At the LDA level, In2SbBi (space group R3m) ((0001) biaxial strain, ε = +1.6%) shows an average volume per atom of 35.4 Å³/atom.
According to r²SCAN, B1 InN has an average volume per atom of 12.7 Å³/atom. Experimentally, InN (P63mc) has a volume of 15.39 Å³/atom (diffraction).
At the GGA-PBEsol level, TaN (space group P63/mmc) shows an average volume per atom of 10.6 Å³/atom. In experiments on it, the volume is 9.89 Å³/atom (diffraction).
According to GGA-PBEsol, Fe5Co3Ni2 (space group Cmmm) (+2% biaxial strain in the (001) plane) has an average volume per atom of 10.8 Å³/atom.
At the PBE+D3 level, antifluorite Li2Se shows an average volume per atom of 17.0 Å³/atom. Experimentally, it has a volume of 18.05 Å³/atom (diffraction).
At the GGA-PBEsol level, Mo3ZrNb2N6 (space group P3m1) shows an average volume per atom of 10.5 Å³/atom.
According to LDA, ZrMoTe4 (space group P-6m2) ((0001) biaxial strain, ε = +1.5%) has an average volume per atom of 27.2 Å³/atom.
At the GGA-PBE level, NbTi3O8 (space group C2/m) (-2.4% uniaxial strain along [100]) shows an average volume per atom of 11.0 Å³/atom.
According to PET-OMAD-S (machine-learned potential), Ta2TiC3 (space group P-3m1) (under uniaxial strain of +3% in the [0001] direction) has an average volume per atom of 10.7 Å³/atom.
According to PBE+D3(BJ), ordered Na0.5Li0.5H (space group P4/mmm) ((001) biaxial strain, ε = -1%) has an average volume per atom of 10.4 Å³/atom.
According to MACE-MPA-0 (machine-learned potential), CO2 (space group Ima2) ((010) biaxial strain, ε = +1%) has an average volume per atom of 9.7 Å³/atom. As measured, unstrained CO2 (Pa-3) has a volume of 14.82 Å³/atom (150 K, diffraction).
According to PET-OMAD-S (machine-learned potential), ordered SnSe0.5Te0.5 (space group R-3m) has an average volume per atom of 28.6 Å³/atom.